PBEsol predicts that MnCr2SiSe6 (R3) (+2% biaxial strain in the (0001) plane) has an atomic volume of 19.7 A^3/atom. r2SCAN+D3(BJ) gives WS3 (P-1) an atomic volume of 19.4 A^3/atom. BLYP predicts that CuIrNi₂Al₄ (Pmm2) has an atomic volume of 13.5 A^3/atom. PBEsol gives MgZnMo₂N₄ (P3̄m1) an atomic volume of 9.8 A^3/atom. CHGNet 0.3.0+D3(BJ) (machine-learned potential) predicts that C₆H₁₅Cl₃CuN₂O (Pna2₁) (at 0.5 GPa) has an atomic volume of 8.9 A^3/atom. In the lab, C6H15Cl3CuN2O (Pna21) at ambient pressure shows a volume of 9.76 Å³/atom (93 K, diffraction). PBEsol gives CaPdGa (P21/c) (+2% biaxial strain in the (100) plane) an atomic volume of 20.5 A^3/atom. PBEsol predicts that NbIrCo₂ (Amm2) (-2% uniaxial strain along [010]) has an atomic volume of 12.6 A^3/atom. optB86b-vdW predicts that Mn2SnAl (P4/mmm) has an atomic volume of 14.7 A^3/atom. PBEsol gives Sc4FeAl3 (P4/mmm) (+0.8% biaxial strain in the (001) plane) an atomic volume of 17.8 A^3/atom. PBEsol gives In₅GaAl₂N₄P₄ (Pm) an atomic volume of 18.2 A^3/atom. r2SCAN gives In₇NAs₃Sb₃ (R3m) an atomic volume of 29.4 A^3/atom. PET-OMat-S (machine-learned potential) predicts that NbMo (Pm-3m) has an atomic volume of 16.9 A^3/atom. WC gives HfPd₄Al₃ (R3̄m) an atomic volume of 15.2 A^3/atom. r2SCAN gives Ca2TeF2 (P-3m1) (-0.5% biaxial strain in the (11-20) plane) an atomic volume of 20.8 A^3/atom. HSE06 gives B5P2AsSb2 (C2) an atomic volume of 14.2 A^3/atom. HSE06 gives Ca₅MgTe₅S (Cm) (-1.5% biaxial strain in the (100) plane) an atomic volume of 29.4 A^3/atom. PBEsol gives wurtzite MgO (P6₃mc) an atomic volume of 11.8 A^3/atom. In experiments on MgO (Fm-3m), the volume is 9.33 Å³/atom (diffraction). GFN1-xTB (tight binding) gives Sn4CSi3 (Amm2) an atomic volume of 23.2 A^3/atom. PBEsol gives In4GaP4Bi (R3m) (-2% biaxial strain in the (0001) plane) an atomic volume of 25.8 A^3/atom. PBEsol gives Y₃Ga₂Al₂N₇ (R3m) an atomic volume of 11.2 A^3/atom. vdW-DF predicts that YCuAl₄Ge₂ (R3̄m) has an atomic volume of 20.0 A^3/atom. SevenNet-0 (machine-learned potential) predicts that Co₆NiPd (Pm) (Pm order with 67% unlike pairs) has an atomic volume of 11.4 A^3/atom. rev-vdW-DF2 predicts that FeNiSi (P6₃/mmc) has an atomic volume of 10.9 A^3/atom. r2SCAN gives YGaN₂ (P3̄m1) an atomic volume of 12.0 A^3/atom.